Computed values

When trigonal TaWS2Se2 (P3m1) ((0001) plane strained biaxially by +1%) is calculated with PBE+D3(BJ), the calculated band gap is 0.0 eV.
We ran HSE06@PBE on monoclinic hafnium oxide (C2/m) and found that its calculated band gap is 6.8 eV. In experiments on HfO2 (monoclinic, P21/c), the band gap is 6.0 eV (approximate).
When an isolated sheet of B2PN (-1.6% uniaxial strain along the shortest lattice vector) is calculated with GFN1-xTB (tight binding), the calculated band gap is 0.8 eV.
We ran r²SCAN on monoclinic Sn2Si3O10 (C2) and found that its calculated band gap is 3.9 eV.
We ran HSE06 on tetragonal Na2MnF4 (I4/mmm) and found that its calculated band gap is 3.8 eV.
We ran GW (G0W0 from PBE) on alpha-germanium monosulfide ((100) plane strained biaxially by +2%) and found that its calculated band gap is 1.8 eV. In experiments on unstrained GeS (Pnma), the band gap is 1.59 eV (single crystal, room-temperature absorption).
We ran rev-vdW-DF2 on monoclinic SnPb3Se2Te2 (Pm) and found that its calculated band gap is 0.3 eV.
When C5SnN8 (I-4) is calculated with HSE06@PBE, the calculated band gap is 2.1 eV.
We ran r²SCAN on Cr2AlGaO6 (R3) (remark: not the ground state) and found that its calculated band gap is 2.8 eV.
When rhombohedral CaB2PtO6 (R-3) ((10-10) plane strained biaxially by +1.5%) is calculated with HSE06@PBE, the calculated band gap is 3.8 eV.
We ran HSE06@PBE on trigonal WMoTe4 (P-3m1) ((0001) plane strained biaxially by +0.75%) and found that its calculated band gap is 1.1 eV.
When trigonal Ga4TeSeS2 (P3m1) is calculated with HSE06@PBE, the calculated band gap is 0.9 eV.
We ran GW (G0W0 from PBE) on trigonal MgZnO2 (P3m1) (under 5 GPa pressure) and found that its calculated band gap is 3.6 eV. As measured, Mg0.5Zn0.5O (alloy) has a band gap of 4.5 eV (film, metastable solid solution).
When monoclinic zirconium tetrachloride (P2/c) (under 6 GPa pressure) is calculated with HSE06, the calculated band gap is 4.2 eV.
We ran revPBE on rhombohedral BiGaO3 (R-3) (remark: doubtful: it relaxed to a cell whose proportions differ from the given one's by over 8%) and found that its calculated band gap is 2.5 eV.
We ran PBE0@PBE on tetragonal gold(I) bromide (P4_2/ncm) ((001) plane strained biaxially by -0.8%) and found that its calculated band gap is 3.1 eV.
When rhombohedral tricalcium tungstate (R-3) ((0001) plane strained biaxially by -1%) is calculated with HSE06@PBE, the calculated band gap is 5.3 eV. In the lab, unstrained Ca3WO6 (P21/c) shows a band gap of 3.6 eV (powder, diffuse reflectance).
We ran PBE on monoclinic YScSi2O7 (C2) and found that its calculated band gap is 4.7 eV.
We ran r²SCAN on ReSeTe (R3m) and found that its calculated band gap is 0.0 eV.
When orthorhombic BaSrZrPbO6 (Pmm2) (cell parameters taken from BaSrTiPbO6) is calculated with r²SCAN, the calculated band gap is 2.8 eV.
When monoclinic Mo3Ti4N7 (C2/m) is calculated with optB86b-vdW, the calculated band gap is 0.0 eV.
We ran PBEsol on monoclinic Ta2TiVC4 (P2/m) ((010) plane strained biaxially by -1%) and found that its calculated band gap is 0.0 eV.
We ran HSE06@PBE on cubic Na2Cd3Te4 (P-43m) (under 0.5 GPa pressure) and found that its calculated band gap is 1.7 eV.
When rhombohedral ScBN2 (R3m) (under 1.5 GPa pressure) is calculated with PBEsol, the calculated band gap is 2.5 eV.
When tetragonal SnGe2O3 (I4/mmm) is calculated with PBE, the calculated band gap is 0.0 eV.
When layered lithium niobite (+1% biaxial (0001) strain at constant perpendicular cell length) is calculated with WC, the calculated band gap is 1.6 eV.
We ran PBE0 on ZnCdTe2 (P-4m2) (+3.6% biaxial strain in the (001) plane, other dimensions held) and found that its calculated band gap is 2.3 eV.
We ran LDA on HfPt2Se6 (P-3m1) (-0.5% uniaxial strain along [1-100]) and found that its calculated band gap is 0.0 eV.
When hexagonal gallium phosphide (P-6m2) is calculated with GW (G0W0 from PBE), the calculated band gap is 1.4 eV. In experiments on GaP (zincblende, F-43m), the band gap is 2.35 eV (0 K).
When monoclinic Hf2S3Se (Cm) is calculated with HSE06@PBE, the calculated band gap is 0.8 eV.
When Na3Cl2Br (P-6m2) is calculated with GW (G0W0 from PBE), the calculated band gap is 6.5 eV.
We ran optB86b-vdW on cubic BaHg (Pm-3m) (+2% biaxial (001) strain at constant perpendicular cell length) and found that its calculated band gap is 0.0 eV. In the lab, unstrained BaHg (CsCl type, Pm-3m) shows a band gap of 0 eV (a metal, no gap).